Simulation summary

| formula | space group | case | experiment | method | remark | result |
|---|---|---|---|---|---|---|
| ScLu2AlO6 | P-6m2 | - | - | MACE-MPA-0+D3(BJ) (machine-learned potential) | - | shear modulus (Hill average) 77.74 GPa; Young's modulus (Hill average) 202.5 GPa; elastic constant C11 261.7 GPa; elastic constant C12 136.8 GPa; elastic constant C13 126.0 GPa; elastic constant C33 238.3 GPa |
| ScGe2SbTe5 | P3m1 | - | - | rVV10 | - | lattice constant a 4.285 Å; lattice constant c 17.27 Å; density 5.745 g/cm³; mean distance to the nearest neighbour 2.964 Å |
| chromium(III) phosphide (CrP) | P6_3/mmc | - | CrP (Pnma): volume = 12.47 Å³/atom (diffraction) | LDA | - | volume 11.6 Å³ per atom |
| AuInClBr | Amm2 | - | - | rev-vdW-DF2 | - | volume 25.1 Å³ per atom |
| B2 nickel monoaluminide | - | - | - | r2SCAN | - | density of states within about 0.2 eV of the Fermi level 0.400 states/eV per atom; mean Fermi velocity 7.553 10⁵ m/s |
| NiSe | Fm-3m | +1.5% biaxial strain in the (001) plane, other dimensions held | - | PET-OMAD-S (machine-learned potential) | - | energy relative to the unstrained cell 6.506 meV/atom; mean in-plane stress, positive in tension 4.612 GPa |
| Bi2FeAlO6 | P4/mmm | - | - | PBE | - | volume 11.1 Å³ per atom |
| Ga3Al5N8 | Cm | - | - | PBEsol | - | shortest distance from Al to its first shell of neighbours 1.883 Å; longest distance from Al to its first shell of neighbours 1.909 Å |
| SiSeI2 | C2/m | - | - | rSCAN | - | density of states within about 0.2 eV of the Fermi level 0.408 states/eV per atom |
| TiGe3O8 | C2/m | on the lattice of TiSi3O8 | - | PBEsol | - | theoretical band gap 2.16 eV |
| B6As | R-3m | - | density = 3.59 g/cm³ (boron carbide type, rhombohedral, 300 K, pycnometric), a = 6.16, c = 11.93 Å (rhombohedral) | PBE | - | density 3.563 g/cm³; mean distance to the nearest neighbour 1.790 Å; lattice constant a 6.154 Å; lattice constant c 11.92 Å; mean distance from the As site to its 3 nearest neighbours 2.006 Å |
| MoSn3S8 | R-3m | -2.4% biaxial strain in the (11-20) plane | - | MACE-MPA-0 (machine-learned potential) | - | energy relative to the unstrained cell 6.922 meV/atom; mean in-plane stress, positive in tension -2.098 GPa |
| CuGaSi | P4/nmm | -1.5% biaxial strain in the (001) plane | - | PBE | - | density of states within about 0.2 eV of the Fermi level 0.269 states/eV per atom; mean in-plane stress, positive in tension -0.992 GPa |
| SnWO5 | Pm | +1.6% biaxial strain in the (001) plane | - | GW (G0W0 from PBE) | - | theoretical band gap 1.73 eV |
| In2Ga3Al3N8 | Cm | - | - | LDA | - | hole mass (harmonic mean over directions) 0.514 m_e |
| CuPt | P4/mmm | at 6 GPa | - | LDA | - | mean Fermi velocity 4.094 10⁵ m/s |
| Y3BiO4Se2 | Amm2 | - | - | PBEsol | - | hole mass (harmonic mean over directions) 0.582 m_e |
| Pb2Sn2S2TeSe | Pmm2 | +3% biaxial strain in the (001) plane, other dimensions held | - | PET-MAD-S 1.6 (machine-learned potential) | - | energy relative to the unstrained cell 14.46 meV/atom; mean in-plane stress, positive in tension 2.407 GPa |
| Zn4SeTe3 | P-4m2 | - | - | MS2 | - | mean electron mass 0.11 electron masses |
| MnFe2CoNi8 | P4mm | - | - | WC | doubtful: it includes the strain energy of another functional's geometry | energy of formation -0.07 eV per atom |
| HgSiCS | P3m1 | - | - | GW (G0W0 from PBE) | doubtful: the step to a band edge, which was taken from another method's bands, may not hold here | theoretical band gap 0.75 eV |
| W4Re | R-3m | - | - | PBEsol | - | density of states within about 0.2 eV of the Fermi level 0.656 states/eV per atom |
| Ru3RhN | Pm-3m | - | - | LDA | - | energy of formation 0.16 eV per atom |
| MgCdCl4 | - | sheet, on the lattice of MgZnCl4 | - | PBEsol | - | mean distance to the nearest neighbour 2.510 Å; height between the outermost atoms 3.106 Å; mean distance from the Cd site to its 6 nearest neighbours 2.594 Å |